Simulation summary

Task: estimate the r²SCAN result for RuN₄ (P1̄, #2).
Answer: atomic volume 8.4 Å³/atom

Task: estimate the r²SCAN result for LiIrS₂ (P3̄m1, #164).
Answer: atomic volume 15.9 Å³/atom

Task: estimate the HSE06 result for IrRu₈ (I4/mmm, #139).
Answer: atomic volume 13.3 Å³/atom

Task: estimate the PBEsol result for WRuCu (I4mm, #107).
Answer: atomic volume 13.6 Å³/atom

Q: What does optB88-vdW give for CsRb₂PO₄ (I4̄2m, #121)?
A: The atomic volume is 20.4 Å³/atom.

In the lab, Ba2MgWO6 (Fm-3m) shows a volume of 13.32 Å³/atom (diffraction).
Q: What does r²SCAN give for cubic double perovskite Ba₂MgWO₆?
A: The atomic volume is 13.4 Å³/atom.

Measurements on BaSnO3 (Pm-3m) find a volume of 13.87 Å³/atom (diffraction).
Q: What does rigid-ion Morse (force field) give for BaSnO3 (R-3)?
A: The atomic volume is 16.2 Å³/atom.

Experimentally, unstrained Cs2KTiF6 (Fm-3m) has a volume of 18.93 Å³/atom (diffraction).
Task: estimate the PBEsol result for Cs₂KTiF₆ (Fm3̄m, #225) (-2.25% biaxial strain in the (111) plane).
Answer: atomic volume 18.1 Å³/atom

Task: estimate the rev-vdW-DF2 result for Mg₂MnCl₆ (C2/m, #12) (spins alternating (001) planes).
Answer: atomic volume 22.1 Å³/atom

Task: estimate the r²SCAN+D3(BJ) result for BiSbS₃ (C2/m, #12).
Answer: atomic volume 25.4 Å³/atom

Q: What does PBEsol give for Sc₄CdCu₂Zn (R3̄m, #166) (-0.75% biaxial strain in the (0001) plane)?
A: The atomic volume is 17.9 Å³/atom.

Q: What does SevenNet-0 (machine-learned potential) give for MgInAsSe (R3m, #160)?
A: The atomic volume is 28.5 Å³/atom.

As measured, VTe2 (C2/m) at ambient pressure has a volume of 24.47 Å³/atom (diffraction).
Task: estimate the optPBE-vdW result for VTe2 (R3m) (at 0.5 GPa).
Answer: atomic volume 26.3 Å³/atom

Task: estimate the r²SCAN result for CuBeSe₂ (I4̄2d, #122) (+0.5% uniaxial strain along [110]).
Answer: atomic volume 18.7 Å³/atom

Q: What does r²SCAN give for MnRh₂Pt₆ (C2/m, #12) (remark: not the ground state; doubtful)?
A: The atomic volume is 14.8 Å³/atom.

Q: What does PET-OMat-S (machine-learned potential) give for CuPbH₆ (R3̄m, #166)?
A: The atomic volume is 9.4 Å³/atom.

Task: estimate the MS-B86bl result for Sc₄As₃N (Pm3̄m, #221).
Answer: atomic volume 18.8 Å³/atom

Task: estimate the PET-OMat-S (machine-learned potential) result for BaSr2Li4 (Immm).
Answer: atomic volume 38.2 Å³/atom

Q: What does PET-OMAD-S (machine-learned potential) give for Pb₂Zn₂SSe₃ (P3m1, #156)?
A: The atomic volume is 28.0 Å³/atom.

Task: estimate the revPBE0 result for CaMnF₆ (R3̄, #148) (remark: doubtful: it relaxed to a cell whose proportions differ from the given one's by over 8%).
Answer: atomic volume 16.4 Å³/atom

Q: What does mBEEF give for CuCAsS (R3m, #160)?
A: The atomic volume is 21.1 Å³/atom.

Q: What does HSE06 give for Hf₆Zn₄InPb (I4/mmm, #139)?
A: The atomic volume is 19.6 Å³/atom.

Task: estimate the MS2 result for SrP₆ (Pm3̄m, #221).
Answer: atomic volume 29.4 Å³/atom

Task: estimate the PBEsol result for HfCuPb (Pnma, #62) (-1% biaxial strain in the (100) plane).
Answer: atomic volume 18.8 Å³/atom